| formula | space group | system | experiment | functional | result |
|---|---|---|---|---|---|
| Y2ScNi2Bi5 | P-4m2 | - | - | r²SCAN+rVV10 | V/N 25 Å3/atom |
| monoclinic NiO<sub>2</sub>Y | C2/m | - | - | r²SCAN+U | bulk modulus B<sub>0</sub> 125 GPa |
| dhcp FeH | P63/mmc | (20-23) surface | - | r2SCAN | surface energy 1.4 J/m² |
| orthorhombic MgSiN2 | Pna21 | - | - | r2SCAN | ΔH<sub>f</sub> -1.4 eV per atom |
| MgZrSnO4 | Pnma | - | - | r²SCAN+rVV10 | net spin moment 0.0 Bohr magnetons per atom |
| monoclinic N<sub>5</sub>Ti<sub>2</sub>V<sub>3</sub> | C2/m | - | - | r2SCAN | largest local moment 1.41 μ_B; magnetisation μ<sub>0M</sub> 0.00 T; modulus of the electron spin polarization P(E<sub>F</sub>) 0.00 % |
| monoclinic AlHf<sub>3</sub>N<sub>5</sub> | C2/m | - | - | r2SCAN | calculated band gap E<sub>g</sub> 0.6 eV |
| ZrAs | Fm-3m | no spin | - | r²SCAN+rVV10 | ΔH<sub>f</sub> -1.3 eV per atom |
| BiNiO2F | Cc | - | - | HSE06 | calculated band gap E<sub>g</sub> 3.6 eV |
| Al2GeS | I-42d | - | - | r²SCAN+rVV10 | ΔH<sub>f</sub> -0.5 eV per atom |
| ZnAu3GaSe4 | P21 | - | - | r²SCAN+rVV10 | net spin moment 0.0 Bohr magnetons per atom |
| monoclinic Ni<sub>3</sub>O<sub>5</sub>Zr | P2<sub>1</sub>/c | - | - | r²SCAN+U | ρ 6.34 g/cc |
| BiTi2O6 | C2/c | - | - | r²SCAN+rVV10 | V/N 12 Å3/atom |
| tetragonal F<sub>3</sub>K | I4/mcm | - | - | HSE06 | V/N 17 Å3/atom |
| monoclinic CoS<sub>5</sub>Sb<sub>2</sub>Sr | P2<sub>1</sub>/c | - | - | r2SCAN | calculated direct gap E<sub>g</sub>^dir 1.02 eV |
| orthorhombic CN<sub>2</sub>Ti<sub>2</sub>V | Immm | - | - | PBEsol | ΔH<sub>f</sub> -1.4 eV per atom |
| orthorhombic HfO<sub>5</sub>SnZr | Pnma | - | - | r²SCAN+rVV10 | ΔH<sub>f</sub> -3.2 eV per atom |
| NiCuAu2 | P4/mmm | - | - | r2SCAN | ΔH<sub>f</sub> 0.0 eV per atom |
| triclinic FH<sub>3</sub>O<sub>19</sub>P<sub>4</sub>V<sub>6</sub> | P1 | - | - | r²SCAN+U | G-modulus 63 GPa; elastic modulus 159 GPa |
| tetragonal B<sub>4</sub>MnNb<sub>2</sub>SiV<sub>5</sub> | P4/mcc | - | - | r2SCAN | net spin moment 0.0 Bohr magnetons per atom |
| orthorhombic NiS<sub>5</sub>Si<sub>2</sub> | Pnma | spin-restricted | - | r²SCAN+rVV10 | V/N 21 Å3/atom |
| LaRhB | Cmmm | - | - | r2SCAN | ρ 7.69 g/cc; energy above the lowest-energy combination of other phases 89 meV per atom; cohesion energy 5.85 eV per atom; density of states at the Fermi level 0.23 per eV per atom |
| ScSn3Bi5 | P3m1 | - | - | r²SCAN+rVV10 | ΔH<sub>f</sub> -0.1 eV per atom |
| orthorhombic FeGeScSe<sub>5</sub> | Pmn2<sub>1</sub> | - | - | r²SCAN+rVV10 | ΔH<sub>f</sub> -0.8 eV per atom |
| monoclinic ordered Zr<sub>0.5</sub>Ti<sub>0.5</sub>O<sub>2</sub> | P2/c | - | Zr0.5Ti0.5O2 (alloy, Pbcn): band gap 3.65 eV (diffuse reflectance at room temperature) | HSE06 | calculated band gap E<sub>g</sub> 4.4 eV |
| monoclinic BiO<sub>6</sub>PtTi | C2 | - | - | HSE06+D3 | ΔH<sub>f</sub> -1.5 eV per atom |
| NiFeSe4 | P2/m | - | - | r2SCAN | bulk modulus B<sub>0</sub> 90 GPa |
| Ba2CoNi4Ge4 | C2/m | - | - | r2SCAN | E<sub>AFM</sub> − E<sub>FM</sub> at the same geometry 0.7 meV per magnetic atom; change in E<sub>AFM</sub> − E<sub>FM</sub> per 1% volume expansion 2.00 meV per magnetic atom; ferromagnetic moment size normalised to that in the antiparallel configuration 0.99; volume expansion with ferromagnetically aligned spins relative to antiferromagnetically aligned spins 0.22 % |
| tetragonal Mn<sub>2</sub>Ni<sub>2</sub>SbSi | I-42d | - | - | r2SCAN | largest local moment 3.58 μ_B; magnetisation μ<sub>0M</sub> 0.92 T; modulus of the electron spin polarization P(E<sub>F</sub>) 39 %; min(E<sub>non</sub>-FM) − E<sub>FM</sub> 180.4 meV per magnetic atom |
| tetragonal BH<sub>4</sub>Li | P-42<sub>1</sub>m | - | - | r2SCAN | net spin moment 0.0 Bohr magnetons per atom |
| monoclinic B<sub>2</sub>NTi<sub>4</sub> | C2/m | - | - | r2SCAN | net spin moment 0.0 Bohr magnetons per atom |
| orthorhombic Ni<sub>5</sub>Sr | Pnma | - | - | r2SCAN | calculated band gap E<sub>g</sub> 0.0 eV |